Within PBE+D3, Al₃NPAs (P3m1) (+1.5% uniaxial strain along [0001]) is found to have a volume per atom of 18 Å³/atom.

Within rigid-ion Morse (force field), MgZnO2 (P3m1) (+3% uniaxial strain along [11-20], other dimensions held) is found to have a strain energy per atom of 6.113 meV per atom and a σ_uniaxial (tensile > 0) of 5.399 GPa.

Within revTPSS, B1 aluminum arsenide is found to have a volume per atom of 18 Å³/atom. Measurements on AlAs (F-43m) find a volume of 22.67 Å³/atom (diffraction).

SiO2 (C2221) (-4.5% biaxial strain in the (100) plane) was studied in PBEsol+D3, where its theoretical band gap Eg equals 5.8 eV. In the lab, unstrained SiO2 (amorphous, fused silica) shows a band gap of 8.7 eV.

HfZr₂N₃ (P-3m1) (+2% biaxial strain in the (0001) plane) was studied in PBE, where its theoretical band gap Eg equals 0.0 eV.

Within HSE06, V3O4 (Fd-3m) (+2.4% biaxial strain in the (001) plane) is found to have a max. atomic spin moment ms of 2.252 μ_B.

ordered Hf₀.₅Zr₀.₅NbO₄ (P-4m2) (+3% biaxial strain in the (001) plane, other dimensions held) was studied in LDA (remark: doubtful), where its density of states N(E) averaged over approximately EF ± 0.4 eV equals 0.500 states/eV per atom.

InGaO₃ (R-3) (-4.5% uniaxial strain along [11-20]) was studied in PBE, where its c-axis length equals 14.47 Å, its density equals 6.726 g/cm3, its mean nearest-neighbour distance equals 1.991 Å, its shortest In–neighbor distance in the first coordination shell equals 2.107 Å, its d_max from In to its first coordination shell equals 2.365 Å and its average strain perpendicular to the loading direction equals 1.691 %.

silicon (I4/mmm) was studied in PET-OMat-S (machine-learned potential), where its total energy relative to the beta-tin structure equals 170.9 meV per atom.

CoPd2Si6 (I4/mmm) was studied in PET-OMat-S (machine-learned potential), where its c44 equals 26.70 GPa.

body-centered cubic rubidium was studied in PBEsol, where its c44 equals 2.04 GPa and its ν (Hill average) equals 0.357. Measurements on it find a C44 of 1.71 GPa (cubic, single crystal, 170 K) and a Poisson's ratio of 0.3 (bcc).

SnZn4SSe4 (C2/m) was studied in PBEsol, where its density of states N(E) averaged over approximately EF ± 0.2 eV equals 0.107 states/eV per atom.